CoPd2Zn (P4mm); PBEsol; mean atomic volume: 13 Å³ per atom
NaLiSn2Cl6 (R3); MACE-MPA-0 (machine-learned potential); mean atomic volume: 29 Å³ per atom
CdZnSeTe (R3m); PBE0; mean atomic volume: 29 Å³ per atom
Cr5Ir (P4/mmm), -1.5% (001) biaxial strain; MACE-MPA-0 (machine-learned potential); mean atomic volume: 12 Å³ per atom
In4BAs3Sb2 (Cm); r2SCAN; mean atomic volume: 27 Å³ per atom
TaCo (Pm-3m), -3% biaxial strain in the (001) plane; LDA (remark: not the ground state; doubtful); mean atomic volume: 14 Å³ per atom
Cu6Sn (R-3m), +1.5% (10-10) biaxial strain; GFN1-xTB (tight binding); mean atomic volume: 14 Å³ per atom
BaPbSn2O6 (Pmm2), -4.5% biaxial strain in the (010) plane; SevenNet-l3i5 (machine-learned potential); mean atomic volume: 14 Å³ per atom
SrCa2Ga4 (Immm); SevenNet-0 (machine-learned potential); mean atomic volume: 27 Å³ per atom
TaMo2S4 (C2/m); MS-PBEl; mean atomic volume: 17 Å³ per atom
Nb4Cu3 (P6/mmm); r2SCAN+D3(BJ)-ATM; mean atomic volume: 15 Å³ per atom
Co3AgNi4 (P4/mmm); PBEsol; mean atomic volume: 11 Å³ per atom
ZrSn3S7Te (P3m1); rev-vdW-DF2; mean atomic volume: 24 Å³ per atom
CoPtNiSi6 (P3m1); r2SCAN; mean atomic volume: 14 Å³ per atom
Co2Ir2NiAg (Amm2); SevenNet-0 (machine-learned potential); mean atomic volume: 13 Å³ per atom
Cr5Ga2C3 (R-3m); r2SCAN; mean atomic volume: 10 Å³ per atom
Nb5Se4 (I4/m); MACE-MPA-0 (machine-learned potential); mean atomic volume: 19 Å³ per atom
C16F8I2 (P21/c), at 2 GPa; rVV10; mean atomic volume: 13 Å³ per atom; vs observed: C16F8I2 (P21/c) at ambient pressure: volume 15.33 Å³/atom (123 K, diffraction)
CaLaAuSSe2 (Cmcm); PET-OMat-S (machine-learned potential); mean atomic volume: 25 Å³ per atom
CsGeTaS5 (P-1); PBEsol; mean atomic volume: 26 Å³ per atom
CdLa2MnO6 (R-3); MACE-MPA-0 (machine-learned potential); mean atomic volume: 13 Å³ per atom
InGe2Te3 (Immm), -1.5% biaxial strain in the (001) plane; PET-OMat-S (machine-learned potential); mean atomic volume: 28 Å³ per atom
Ca2ScAgS4 (P2/m), +1.2% uniaxial strain along [100]; PBEsol; mean atomic volume: 20 Å³ per atom
AgCuZnSnSe4 (P1); HSE06; mean atomic volume: 25 Å³ per atom
WMoSe4 (Amm2); GFN1-xTB (tight binding) (remark: doubtful: it relaxed to a cell whose proportions differ from the given one's by over 8%); mean atomic volume: 19 Å³ per atom
Hg3CdS2Se2 (R-3m); r2SCAN; mean atomic volume: 22 Å³ per atom
Ba8LaYSe10 (P4); MACE-MPA-0 (machine-learned potential); mean atomic volume: 35 Å³ per atom
NbMoWReSe8 (Pmm2), +1.5% (010) biaxial strain; r2SCAN+D3(BJ); mean atomic volume: 21 Å³ per atom
BaCaRh4In2 (P2/m), +2.4% (001) biaxial strain; PET-OMat-S (machine-learned potential); mean atomic volume: 26 Å³ per atom
Sr2AlTaO6 (P4/mmm), initial space group P4/mmm, form 1; HSE06; mean atomic volume: 12 Å³ per atom
Au3InSb2 (Cmcm), under uniaxial strain of -1% in the [100] direction; r2SCAN; mean atomic volume: 23 Å³ per atom
Zn4HgSeTe4 (I4mm); PET-OMAD-S (machine-learned potential); mean atomic volume: 25 Å³ per atom